Within r²SCAN with the gap of HSE06, with independent particles, AlGaB2O6 (space group C2/c) is found to have a max. principal optical refractive index extrapolated to zero photon energy of 1.78 and a single-oscillator energy E_0 of 14.7 eV.
Within r2SCAN, pyrochlore Sn2Bi2O7 is found to have a density ρ of 8.50 g/cm³ and a cohesive energy per atom of 4.43 eV/atom.
Co2NiCaO6 (space group Cm) was studied in r²SCAN, harmonic, where its softest optical mode frequency at the Γ point (r2SCAN, negative for an unstable mode) equals 159 cm⁻¹, its r2SCAN wavenumber of the highest optical mode at Γ excluding the non-analytical term equals 637 cm⁻¹, its ω_min at cell-doubling q-points (r2SCAN, negative if imaginary) equals 53 cm⁻¹, its phonon ω_min (r2SCAN, negative if imaginary, else 0) equals 0 cm⁻¹, its highest frequency in the r²SCAN phonon dispersion equals 680 cm⁻¹ and its phonon DOS centroid (r2SCAN) equals 435 cm⁻¹.
Within r2SCAN, AlInO3 (space group R3m) is found to have a bulk elastic modulus of 207 GPa.
Within r2SCAN, ZnCoAlO4 (space group Imma) is found to have a net magnetization of 0.00 μB per atom.
Within r²SCAN+U, Ta2V4O9 (space group P-3c1) is found to have a bulk elastic modulus of 171 GPa.
Be2Ti4C5 (space group P-3m1) was studied in r2SCAN, where its net magnetization equals 0.00 μB per atom.
Ni7O8 (space group Cmmm) was studied in r²SCAN+U, where its net magnetization equals 0.00 μB per atom.
Within r2SCAN, SrY5P2S4 (space group P-3m1) is found to have a density ρ of 4.41 g/cm³, an energy above the lowest-energy combination of other phases of 17 meV atom⁻¹, a cohesive energy per atom of 5.62 eV/atom and an electronic density of states at the Fermi level N(E_F) of 0.28 per eV per atom.
Be4SiC3 (space group P-4m2) was studied in r2SCAN, where its bulk elastic modulus equals 213 GPa.
Within r2SCAN, the (011) TaDyN2 surface (space group Pnma) is found to have a surface energy per unit area of 1.96 J m-2.
As measured, SnPbS2 (alloy, Pnma) has a thermal conductivity of 0.4 W/(m K) (95% dense, 295 K, laser flash). Within Boltzmann equation in r²SCAN+rVV10, SnPbS2 (space group P21/c) (temperature: 300) is found to have a direction-averaged lattice contribution to the thermal conductivity at 300 K from Boltzmann transport theory at the r2SCAN level of 1.30 W m-1 K-1, a minimum principal component of κ_ph(300 K) from the BTE at the r²SCAN level of 0.82 W m-1 K-1, a κ_L,max/κ_L,min at 300 K (r2SCAN, BTE) of 2.12, an average frequency-normalised phonon linewidth at 300 K (Boltzmann transport, r2SCAN) of 3.63 % and a proportion of κ_L due to wave-like phonon tunnelling at 300 K (Boltzmann equation, r2SCAN) of 11.91 %.
In experiments on HfSiO4 (I41/amd), the thermal conductivity is 11 W/(m K) (polycrystal, 295 K). Within Boltzmann equation in r²SCAN, zircon-type HfSiO4 (temperature: 300) is found to have a direction-averaged lattice contribution to the thermal conductivity at 300 K from Boltzmann transport theory at the r2SCAN level of 20.29 W m-1 K-1, a minimum principal component of κ_ph(300 K) from the BTE at the r²SCAN level of 19.33 W m-1 K-1, a κ_L,max/κ_L,min at 300 K (r2SCAN, BTE) of 1.15, an average frequency-normalised phonon linewidth at 300 K (Boltzmann transport, r2SCAN) of 1.00 % and a proportion of κ_L due to wave-like phonon tunnelling at 300 K (Boltzmann equation, r2SCAN) of 1.60 %.
CuGe2SbTe4 (space group R3m) was studied in HSE06, where its calculated band gap equals 0.55 eV.
Ge5P12Se5 (space group Pm) was studied in r²SCAN+rVV10, an upper bound, where its ferroelectric double-well depth equals 24.7 meV atom⁻¹ and its polarisation reversal barrier equals 27.9 meV atom⁻¹.
As measured, OsSi2 (Cmce) has a formation enthalpy of -24.6 kcal/mol (298 K). Within r2SCAN, OsSi2 (space group Cmce) is found to have a formation energy per atom of -0.48 eV/atom.
SnPtMg (space group P-62m) was studied in r2SCAN, where its avg. imaginary dielectric constant from band-to-band transitions (800–2500 nm) equals 42.4, its average C_abs/V of a small sphere in water (λ = 700–1350 nm) equals 4.1 μm² per μm³ and its average C_abs/V of a small sphere in water (λ = 400–700 nm) equals 20.6 μm² per μm³.
Ra2N (space group R-3m) (spin-orbit: if heavy) was studied in the bands' velocities (r²SCAN, with PBEsol's spin-orbit correction), where its plasma frequency (r2SCAN, with any SOC correction) equals 2.14 eV.
the (30-1) Ca2MgC3O9 surface (space group C2) was studied in r2SCAN, where its E_vac − E_VBM equals 6.36 eV.
CdBiTeI3 (space group P3m1) was studied in r2SCAN, where its net magnetization equals 0.00 μB per atom.
LiAg2SbSeS3 (space group P21/c) was studied in r2SCAN, where its ion-clamped dielectric constant (r²SCAN) equals 6.54.
Within r2SCAN, Cu2Pd2Li (space group R-3m) is found to have a bulk elastic modulus of 133 GPa.
ordered Hg0.5Zn0.5S (space group I-42d) (temperature: 300) was studied in Boltzmann equation in r²SCAN+rVV10, where its average κ_lat (r2SCAN+vdW, 300 K) equals 1.09 W m-1 K-1, its minimum principal component of κ_ph(300 K) from the BTE at the r²SCAN level equals 1.06 W m-1 K-1, its κ_L,max/κ_L,min at 300 K (r2SCAN, BTE) equals 1.08, its average frequency-normalised phonon linewidth at 300 K (Boltzmann transport, r2SCAN) equals 3.20 % and its proportion of κ_L due to wave-like phonon tunnelling at 300 K (Boltzmann equation, r2SCAN) equals 10.73 %.
TaLu3O7 (space group C2221) was studied in r2SCAN, where its shear modulus G equals 91 GPa and its E-modulus equals 230 GPa.
Within PBEsol, GaTi2B (space group P63/mmc) is found to have a formation energy per atom of -0.43 eV/atom.
the (10-10) Au3Ag3Ge10P12 surface (space group R3m) was studied in r²SCAN+rVV10, where its surface energy per unit area equals 0.78 J m-2.
Mg5Si3 (space group I4/mcm) was studied in PBEsol, where its bulk elastic modulus equals 56 GPa.
the (001) Zn3Tl2S4 surface (space group Ibam) was studied in r²SCAN+rVV10, where its E_vac − E_VBM equals 4.54 eV.
Within HSE06, Al2Ga4P4S3 (space group Cmc21) is found to have a calculated minimum direct energy gap of 3.04 eV, a calculated E_gap with SO coupling of 2.99 eV, a density ρ of 3.31 g/cm³ and an energy above the lowest-energy combination of other phases of 36 meV atom⁻¹.
Within Boltzmann equation in r²SCAN+rVV10, GeSb2Te (space group R3m) (temperature: 300) (remark: relaxed again to a c axis 7% shorter than its try's) is found to have a direction-averaged lattice contribution to the thermal conductivity at 300 K from Boltzmann transport theory at the r2SCAN level of 3.36 W m-1 K-1, a minimum principal component of κ_ph(300 K) from the BTE at the r²SCAN level of 1.02 W m-1 K-1, a κ_L,max/κ_L,min at 300 K (r2SCAN, BTE) of 4.44, an average frequency-normalised phonon linewidth at 300 K (Boltzmann transport, r2SCAN) of 1.38 % and a proportion of κ_L due to wave-like phonon tunnelling at 300 K (Boltzmann equation, r2SCAN) of 1.75 %.
Al2La3I4 (space group P-3m1) was studied in r²SCAN, from the optical spectrum, where its free-carrier plasma energy equals 2.29 eV.
In2Ag2Te3S (space group C2) was studied in strained cells' levels (r²SCAN, without spin-orbit coupling), where its CBM deformation potential E_def equals 5.0 eV.